Simulation summary

When TiPtS2Se2 (P3m1, No. 156) (lattice fixed to that of SnPtS2Se2) is calculated with PBE+D3(BJ) (remark: doubtful), the density of states within about 0.2 eV of the Fermi energy is 0.330 states/eV per atom. When MgHgV3O8 (magnesium mercury vanadium oxide) (P63mc, No. 186) is calculated with PBE+U, the lattice parameter along the a axis is 5.986 angstrom and the unit-cell edge length c is 10.23 angstrom. When rocksalt lanthanum monoantimonide is calculated with r2SCAN+D4, the isotropic shear modulus μ (Hill approximation) is 33.39 GPa, the Young's modulus (Voigt–Reuss–Hill average) is 83.68 GPa, the elastic stiffness coefficient c11 is 136.7 GPa, the elastic stiffness coefficient c12 is 16.30 GPa, the elastic stiffness coefficient c44 is 22.02 GPa and the ν (Hill average) is 0.253. We ran PBEsol on B2 MgTl ((001) plane strained biaxially by +0.75%) and found that its lowest zone-centre optic mode frequency (negative when imaginary) is 145.6 cm^-1. When rutile titanium(IV) oxide ((001) plane strained biaxially by +0.75%) is calculated with LDA, the calculated VBM–CBM gap is 1.9 eV. Experiment gives unstrained TiO2 (rutile, P42/mnm) a band gap of 3.03 eV (direct forbidden). When alpha-LiMgP is calculated with r2SCAN, the volume is 18 Å3/atom. When α-germanium(II) telluride (R3m, No. 160) is calculated with PBE, the isotropic shear modulus μ (Hill approximation) is 23.98 GPa, the Young's modulus (Voigt–Reuss–Hill average) is 57.94 GPa, the elastic stiffness coefficient c11 is 88.40 GPa, the elastic stiffness coefficient c12 is 17.92 GPa and the elastic stiffness coefficient c13 is 18.63 GPa. As measured, it has a shear modulus of 20 GPa (resonant ultrasound spectroscopy at room temperature) and a Young's modulus of 50.9 GPa (resonant ultrasound spectroscopy at room temperature). We ran PBEsol on FeGeSi (Ima2, No. 46) ((001)-layered antiferromagnetic order) and found that its volume is 13 Å3/atom. When Zr4AlInN2 (P-6m2) is calculated with r2SCAN, the theoretical density is 6.551 g/cm3, the mean nearest-neighbour distance is 2.465 angstrom, the lattice parameter along the a axis is 3.271 angstrom, the unit-cell edge length c is 14.63 angstrom and the average distance from the Zr site to its 3 nearest neighbors is 2.273 angstrom. When In3Ga2AlAs6 (indium gallium aluminum arsenide) (Cm, No. 8) is calculated with r2SCAN, the formation energy is -0.4 eV/atom. When Mo2SeTe3 (P21/m) (+3.38% shear strain between [001] and [010]) is calculated with rev-vdW-DF2, the density of states within about 0.4 eV of the Fermi energy is 0.367 states/eV per atom, the strain energy Es is 1.681 meV atom⁻¹ and the stress in shear is 0.636 GPa. When H2HgSiO4 (Pmc21, No. 26) is calculated with PBEsol, the volume is 9 Å3/atom. We ran r2SCAN on HgCdSTe (R3m) and found that its volume is 30 Å3/atom. We ran PBEsol on Pb2SeTe (R-3m, No. 166) and found that its volume is 31 Å3/atom. We ran PBE on SrCaNb2O6 (strontium calcium niobium oxide) (P4/mmm, No. 123) and found that its elastic stiffness coefficient c33 is 351.7 GPa, its elastic stiffness coefficient c44 is 47.23 GPa, its ν (Hill average) is 0.316, its polycrystalline P-wave velocity is 7.301 km/s, its aggregate shear-wave velocity VS is 3.784 km/s and its θD from elastic constants is 533.5 K. We ran PBE on Mg2Ti3FeC (magnesium titanium iron carbide) (Fd-3m, No. 227) and found that its highest spin magnetic moment among all atomic sites is 2.150 Bohr magnetons. We ran PBE0@PBE on Al3As2Sb (P3m1, No. 156) ((0001) plane strained biaxially by -1%) and found that its calculated lowest direct bandgap is 1.805 eV. We ran revPBE+D3(BJ) on CdZnSeTe (R3m, No. 160) ((0001) plane strained biaxially by +1.6%) and found that its calculated lowest direct bandgap is 0.877 eV. We ran PBE on Cu2Bi2PNCl2 (R3m) (at 1.5 GPa) and found that its density of states within about 0.2 eV of the Fermi energy is 0.636 states/eV per atom. When Al8Te2Se3S3 (P3m1, No. 156) is calculated with revPBE+D3(BJ), the harmonic mean of the directional hole effective masses is 0.311 m₀. We ran HSE06@PBE on CdZnW2O8 (cadmium zinc tungsten oxide) (P2, No. 3) (under uniaxial strain of +1.6% in the [001] direction) and found that its calculated lowest direct bandgap is 4.694 eV. We ran PBE on a free-standing 2D crystal of titanium disulphide and found that its lowest zone-centre optic mode frequency (negative when imaginary) is 128.8 cm^-1. When ZnSnO2 (Imma) is calculated with PBE+D3(BJ), the lowest zone-centre optic mode frequency (negative when imaginary) is -101.2 cm^-1. We ran PBEsol on B6N5P (Cm, No. 8) and found that its CBM effective mass is 0.43 m₀. We ran MACE-MPA-0 (machine-learned potential) on AgAuY2O4 (P-6m2) (remark: without LO-TO splitting) and found that its maximum zone-center phonon frequency (no LO-TO splitting) is 636 cm^-1. When Hf3NbSe8 (hafnium niobium selenide) (Pm-3m, No. 221) (pressurized to 4.5 GPa) is calculated with PBEsol, the volume is 21 Å3/atom. We ran PBE on Na4PtO4 (I4/m) and found that its elastic stiffness coefficient c33 is 105.6 GPa and its elastic stiffness coefficient c44 is 16.36 GPa. When InGaS2 (P-6m2) (+4.5% biaxial strain in the (0001) plane) is calculated with PBE+D3(BJ), the perpendicular strain ε⊥ along the (0001) normal is -2.884 %. We ran PBE+D3(BJ) on GaInSb2 (gallium indium antimonide) (P3m1, No. 156) and found that its formation energy is -0.1 eV/atom. When Cs2Cr2Al2O7 (cesium chromium aluminum oxide) (Imm2, No. 44) is calculated with r2SCAN, the highest spin magnetic moment among all atomic sites is 1.920 Bohr magnetons. We ran LDA on VFe2Si (vanadium iron silicide) (Fm-3m, No. 225) and found that its net spin moment is 0.2 Bohr magnetons per atom. We ran PBEsol on CSi3O8 (Cmmm, No. 65) (remark: doubtful: the cell is unstable against strain in DFT) and found that its isotropic shear modulus μ (Hill approximation) is 125.8 GPa and its Young's modulus (Voigt–Reuss–Hill average) is 322.7 GPa.